Calculated properties

[LDA] hexagonal PrH₃O₃: magnetic moment per atom = 0.29 μB per atom
[HSE06] Cd2Sb2Te5 (P-3m1), +2.25% uniaxial strain along [11-20], other dimensions held (remark: doubtful: the step to a band edge, which was taken from another method's bands, may not hold here): calculated electronic band gap = 0.00 eV
[LDA] Ge4SSe3 (P4/mmm): enthalpy of formation = -0.27 eV/atom
[PBEsol] SnZnO₃ (#155), +1% biaxial strain in the (0001) plane: relative change in the (0001) interplanar spacing = -0.888 %
[PBEsol] NbTaNa₂O₆ (#225), -1% uniaxial strain along [110]: E_strain = 0.965 meV atom⁻¹, axial stress under uniaxial loading (tensile positive) = -2.380 GPa
[r²SCAN] 2H-CuScO₂: volume per atom = 12.7 Å³ per atom [experiment: volume 12.78 Å³/atom (11 K, diffraction)]
[PBE0@PBE] AgNaO (#139), started as I-4m2: calculated minimum direct band gap = 3.312 eV
[LAK] HfZrPb₂O₆ (#107): volume per atom = 14.8 Å³ per atom
[BLYP] Ni₃CoGeSi₃ (#6): enthalpy of formation = -0.24 eV/atom
[PBEsol] L12 Fe₃Ge, -1.5% uniaxial strain along [110], other dimensions held: average DOS within approximately ±0.2 eV of the Fermi level = 0.768 states/eV per atom, average Fermi velocity = 2.354 10⁵ m/s, spin polarization near the Fermi level = -60.96 %, largest single-site spin moment (m_max) = 2.091 μ_B, E_strain = 3.141 meV atom⁻¹, axial stress under uniaxial loading (tensile positive) = -5.476 GPa [experiment: unstrained Fe3Ge (Pm-3m): ordered moment 2.2 μB (for Fe, by magnetisation measurements)]
[r2SCAN0] Ti₂LaNaO₆ (#123), on the lattice of NaLaZr2O6: calculated minimum direct band gap = 4.246 eV
[HSE06] Ca2OsH6 (Fm-3m), +1% biaxial strain in the (110) plane: calculated electronic band gap = 4.02 eV
[PBEsol0] ScAlN2 (P4/mmm): calculated minimum direct band gap = 2.495 eV
[revPBE] rock-salt TiN (Fm-3m), -3% biaxial strain in the (001) plane: lowest optical-branch frequency at the BZ center (negative for an imaginary mode) = 449.1 1/cm
[PBE+D3(BJ)] Bi2Te3 (R-3m), -1% biaxial strain in the (0001) plane: volume per atom = 33.1 Å³ per atom [experiment: unstrained Bi2Te3 (R-3m): volume 33.87 Å³/atom (diffraction)]
[PBE+D3(BJ)] TaTiTe₄ (#164), -4.5% uniaxial strain along [11-20], other dimensions held: average distance from each atom to its closest neighbor = 2.737 Å, shortest bond length from Te to its first coordination sphere = 2.709 Å, longest center-to-vertex distance in the Te coordination polyhedron = 2.787 Å
[PBEsol] ordered Hf₀.₂₅Zr₀.₇₅N (#12): volume per atom = 11.7 Å³ per atom
[PBE] ScGa2Al5N8 (P-42m) (remark: doubtful): orientationally averaged effective hole mass (harmonic average) = 3.711 m₀
[GFN1-xTB (tight binding)] ReMoW₂S₈ (#44), -3.6% uniaxial strain along [100] (remark: doubtful: it relaxed to a cell whose proportions differ from the given one's by over 8%): calculated electronic band gap = 0.00 eV
[optB88-vdW] VTaO₅ (#107): enthalpy of formation = -2.63 eV/atom
[PBEsol] VGaCGe (#156), at 1.5 GPa (remark: doubtful): a-axis length = 3.191 Å, cell parameter along the c axis = 13.86 Å
[LAK] FeBi₂LaO₆ (#146), at 10 GPa: largest single-site spin moment (m_max) = 4.105 μ_B
[PET-OMat-S (machine-learned potential)] quadruple perovskite Ti₄Cu₃CaO₁₂, -1.5% biaxial strain in the (111) plane: E_strain = 5.172 meV atom⁻¹, mean in-plane normal stress in the tension-positive convention = -5.431 GPa
[PBEsol] ZnO (P42/mnm), at 4.5 GPa: lowest optical-branch frequency at the BZ center (negative for an imaginary mode) = 19.81 1/cm